Au₂Cu₈Ge, (100) slab, approximately 13 Å thick, indexed in the ordered unit cell, with Ag on the outermost Au sites
functional: GGA-PBEsol
density of states within about 0.2 eV of the Fermi level: 0.350 states/eV per atom

Fr2LuAgBr6 (I4/mmm), S substituting for Br, 1 in 18
functional: r2SCAN meta-GGA
lattice constant a: 7.961 Å
lattice constant c: 11.07 Å
mean distance from the doped site to its 2 nearest neighbours: 2.538 Å
change in volume per atom: -0.569 %

face-centered cubic ruthenium metal
functional: GGA-PBEsol
volume: 13 Å³/atom
observed: Ru (P63/mmc): volume 13.57 Å³/atom (diffraction)

Ca₂Ni₃AlSi₄ (P4̄m2, #115)
functional: r2SCAN+rVV10
density of states within about 0.4 eV of the Fermi level: 0.407 states/eV per atom

Hg₃ZnS₄(010) surface (Cm, #8), 10.1-Å-thick slab
functional: r2SCAN+rVV10
electron affinity: 4.7 eV

Y₃Au₇Ga₄ (P1̄, #2)
functional: MS0
density of states within about 0.4 eV of the Fermi level: 0.443 states/eV per atom

SrPd₂As₄ (I4/mmm, #139)
functional: r2SCAN meta-GGA
volume: 23 Å³/atom

Ca3Zn9InGa2 (Fmm2)
functional: optB88-vdW
density of states within about 0.4 eV of the Fermi level: 0.405 states/eV per atom

BaPtGa (P213)
functional: r2SCAN meta-GGA
lattice constant a: 6.873 Å
density: 8.228 g/cm³
mean distance to the nearest neighbour: 2.689 Å
shortest distance between two atoms: 2.477 Å

Co₂Ga₂Sn(0001) surface (P3̄m1, #164), 14.6-Å-thick slab
functional: r2SCAN meta-GGA
mean distance to the nearest neighbour: 2.436 Å
distance between the film's outermost nuclei: 13.19 Å
shortest distance between two atoms: 2.359 Å

HgZnS₂ (Cm, #8)
functional: r2SCAN+SOC
remark: doubtful: it includes the strain energy of another functional's geometry
formation energy: -0.6 eV/atom

GeBi₂Se₄ (R3̄m, #166), neutral Ge_Bi center, biaxially strained by +0.8% in the (0001) plane (ordered-cell indices), supercell of 28 atoms
functional: r2SCAN meta-GGA
density of states within about 0.4 eV of the Fermi level: 0.390 states/eV per atom